Simulation summary

1. TaCl₃ [C2/m, no. 12]: MACE-MPA-0 (a learned potential that was trained on PBE), at its own relaxed structure and not DFT's formation energy from the elements -1.15 eV atom⁻¹ [experimental value: TaCl3 (phase not stated): formation enthalpy = -581.6 kJ/mol (298 K)]
2. Cs₂HgSe₂ [Pbam, no. 55]: MS2 formation energy from the elements -0.95 eV atom⁻¹
3. rhombohedral BiI₃: r2SCAN, corrected for spin-orbit coupling formation energy from the elements -0.45 eV atom⁻¹ [experimental value: formation enthalpy = -150 kJ/mol, or -0.389 eV/atom (298 K)]
4. Cs₂CuNbSe₄ [Fddd, no. 70]: BEEF-vdW formation energy from the elements -1.03 eV atom⁻¹
5. TaCl5 [C2/m]: r2SCAN+rVV10, corrected for spin-orbit coupling formation energy from the elements -1.65 eV atom⁻¹ [experimental value: formation enthalpy = -205.05 kcal/mol (298 K, chlorination calorimetry)]
6. wurtzite ZnS [P6₃mc, no. 186]: PBE+D3 formation energy from the elements -0.82 eV atom⁻¹ [experimental value: ZnS (phase not stated): formation enthalpy = -205.6 kJ/mol (298 K)]
7. NaInO₂ [R-3m, no. 166]: PBEsol formation energy from the elements -1.70 eV atom⁻¹
8. α-Bi2O3 [P21/c]: r2SCAN formation energy from the elements -1.28 eV atom⁻¹ [experimental value: formation enthalpy = -570.7 kJ/mol (298 K)]
9. cattierite (CoS₂): OFR2 formation energy from the elements -0.49 eV atom⁻¹ [experimental value: formation enthalpy = -153.2 kJ/mol, or -0.5293 eV/atom (298 K)]
10. LaNiC₂ [Amm2, no. 38]: rev-vdW-DF2 formation energy from the elements -0.32 eV atom⁻¹
11. BaZnOS [Cmcm, no. 63]: r2SCAN+D3 formation energy from the elements -2.09 eV atom⁻¹
12. post-perovskite CaPtO₃: rev-vdW-DF2 formation energy from the elements -1.77 eV atom⁻¹
13. rocksalt ZrN: r2SCAN formation energy from the elements -1.94 eV atom⁻¹ [experimental value: formation enthalpy = -365.3 kJ/mol (298 K, NIST-JANAF thermochemical tables)]
14. KBaB₅O₉ [P2₁/c, no. 14]: RPBE formation energy from the elements -2.43 eV atom⁻¹
15. Na₂CdSnS₄ [C2, no. 5]: vdW-DF3-opt2 formation energy from the elements -0.81 eV atom⁻¹
16. rocksalt HoN: revPBE formation energy from the elements -1.57 eV atom⁻¹ [experimental value: formation enthalpy = -356 kJ/mol (rock salt)]
17. Nd2Ti2O7 [P21]: HSE06 formation energy from the elements -3.44 eV atom⁻¹
18. TlAsSe₂ [P2₁/c, no. 14]: r2SCAN formation energy from the elements -0.29 eV atom⁻¹
19. Sn₄As₃ [R-3m, no. 166]: AM05 formation energy from the elements -0.09 eV atom⁻¹
20. cubic TlI: LDA formation energy from the elements -0.53 eV atom⁻¹ [experimental value: TlI (Cmcm): formation enthalpy = -124.2 kJ/mol (298 K)]
21. HfAu [P4/nmm, no. 129]: HSE06+D3 formation energy from the elements -0.59 eV atom⁻¹
22. Cd₄As₂I₃ [Pa-3, no. 205]: HSE06 formation energy from the elements -0.46 eV atom⁻¹
23. CsCuZrS₃ [Cmcm, no. 63]: HSEsol formation energy from the elements -1.49 eV atom⁻¹
24. T′-Nd₂CuO₄ [I4/mmm, no. 139]: PBEsol formation energy from the elements -2.64 eV atom⁻¹
25. chalcopyrite AgAlSe₂: r2SCANh formation energy from the elements -0.79 eV atom⁻¹
26. Na₂ZnGe₂Se₆ [I4/mcm, no. 140]: HSE06 formation energy from the elements -0.72 eV atom⁻¹
27. Tl3AsS4 [Pnma]: vdW-DF3-opt2 formation energy from the elements -0.31 eV atom⁻¹
28. orthorhombic perovskite SmScO₃: revPBE+D3 formation energy from the elements -3.52 eV atom⁻¹
29. Rb₃Ta₂AsS₁₁ [Cc, no. 9]: BEEF-vdW formation energy from the elements -0.88 eV atom⁻¹
30. paraelectric CsH₂PO₄: PBE0 formation energy from the elements -1.91 eV atom⁻¹ [experimental value: formation enthalpy = -374 kcal/mol, or -2.027 eV/atom (298 K)]
31. YGa [Cmcm, no. 63]: PBE+D3 formation energy from the elements -0.70 eV atom⁻¹ [experimental value: formation enthalpy = -140 kJ/mol (powder, high-temperature direct synthesis calorimetry)]
32. Rb₂Zn₃(SeO₃)₄ [P2₁/c, no. 14]: revTPSS formation energy from the elements -1.18 eV atom⁻¹